{"compound": "CrSnO4", "space_group": "C2/m", "method": "r²SCAN+U", "enthalpy of formation [eV per atom]": -1.94}
{"compound": "LiSrBi", "space_group": "P63/mmc", "method": "DFT-r2SCAN", "D_calc [g/cm^3]": 5.67, "cohesive energy E_c [eV per atom]": 2.88}
{"compound": "Cs4P2Zn", "space_group": "No. 166", "method": "DFT-PBE", "magnetization M [Bohr magnetons per atom]": 0.00}
{"compound": "MnRh3Si2", "space_group": "No. 11", "method": "DFT-r2SCAN", "atomic volume [Å³/atom]": 13.7}
{"compound": "F6KrSiTl2", "space_group": "No. 139", "method": "DFT-r2SCAN", "theoretical electronic band gap [eV]": 4.80}
{"compound": "AlLaMgO4", "space_group": "No. 107", "method": "DFT-r2SCAN", "atomic volume [Å³/atom]": 11.6}
{"compound": "HfPdSrTe3", "space_group": "No. 63", "method": "r²SCAN+rVV10", "magnetization M [Bohr magnetons per atom]": 0.00}
{"compound": "Ra2SbCl", "space_group": "Fm-3m", "method": "HSEsol", "theoretical electronic band gap [eV]": 1.74}
{"compound": "AgF4Rb", "space_group": "No. 140", "method": "PBE0", "theoretical E_g^dir [eV]": 5.06, "D_calc [g/cm^3]": 3.86, "ΔE vs. competing phases [meV/atom]": -84}
{"compound": "rhombohedral F3Ti", "space_group": "No. 167", "method": "DFT-r2SCAN", "atomic volume [Å³/atom]": 14.1, "experiment": "volume 14.53 Å³/atom (diffraction)"}
{"compound": "ZrVO3(AsO4)", "space_group": "R3", "method": "DFT-r2SCAN", "theoretical electronic band gap [eV]": 3.83}
{"compound": "AsCuMn", "space_group": "No. 38", "method": "DFT-r2SCAN", "atomic volume [Å³/atom]": 16.6}